ordered SnS1.5Se0.5 (Cm, monoclinic) (atomic ordering with P3m1 symmetry) was studied in LDA, where its calculated band gap equals 0.68 eV.
ordered AgIn0.5Ga0.5Te2 (Aem2, orthorhombic) was studied in GGA-PBE, where its volume equals 33.5 Å³ per atom.
YScTi2O7 (C2, monoclinic) (-2% [100] uniaxial strain) was studied in GGA-PBEsol, where its lattice constant a equals 6.382 Å, its lattice constant b equals 9.212 Å, its lattice constant c equals 5.215 Å, its density equals 3.764 g/cm³, its mean distance to the nearest neighbour equals 1.886 Å and its shortest distance from Sc to its first shell of neighbours equals 2.066 Å.
Experiment gives unstrained Ga0.5In0.5Sb (alloy, F-43m) a band gap of 0.43 eV. Within GGA-PBEsol, CuAu-ordered InGaSb2 (P-4m2) (-1% uniaxial strain along [110]) is found to have a calculated band gap of 0.00 eV.
Experiment gives Zr3N4 (I-43d) a volume of 10.94 Å³/atom (diffraction). spinel trizirconium tetranitride was studied in PET-MAD-S 1.6+D3(BJ) (machine-learned potential), where its volume equals 13.4 Å³ per atom.
Within SevenNet-0+D3(BJ) (machine-learned potential), reidite (ZrSiO4) (I41/a) (+1% biaxial strain in the (001) plane) is found to have an energy relative to the unstrained cell of 2.624 meV/atom and a mean in-plane stress, positive in tension of 4.177 GPa.
Ca2AsF (R-3m) was studied in GGA-PBE, where its density equals 3.194 g/cm³, its mean distance to the nearest neighbour equals 2.834 Å, its lattice constant a equals 4.184 Å, its lattice constant c equals 17.91 Å and its mean distance from the As site to its 6 nearest neighbours equals 2.851 Å.
As measured, unstrained AuCuSn2 (P-3m1) has a = 4.26, c = 5.269 Å (single crystal, X-ray diffraction). Within GGA-PBE, AuCuSn2 (P-3m1) (+1.5% uniaxial strain along [1-100]) is found to have a lattice constant a of 4.340 Å, a lattice constant c of 5.340 Å, a density of 9.616 g/cm³, a mean distance to the nearest neighbour of 2.719 Å, a shortest distance from Sn to its first shell of neighbours of 2.768 Å and a longest distance from Sn to its first shell of neighbours of 2.884 Å.
Hf4TaC5 (R-3m, rhombohedral) ((10-10) plane strained biaxially by -1%) was studied in GGA-PBEsol, where its volume equals 11.8 Å³ per atom.
Ba2LaNbO6 (Fm-3m, cubic) was studied in HSEsol, where its calculated smallest direct gap equals 4.394 eV.
germanium carbide (P3m1, trigonal) (under biaxial strain of -4.5% in the (0001) plane, other dimensions fixed) was studied in PBEsol0, where its calculated smallest direct gap equals 5.198 eV.
As measured, unstrained InN (P63mc) has a Debye temperature of 660 K (298 K). Within PET-MAD-S 1.6 (machine-learned potential), rock-salt InN (Fm-3m) (on the lattice of ScN) is found to have a longitudinal speed of sound in a polycrystal of 7.460 km/s, a transverse speed of sound in a polycrystal of 4.007 km/s and an elastic Debye temperature of 594.9 K.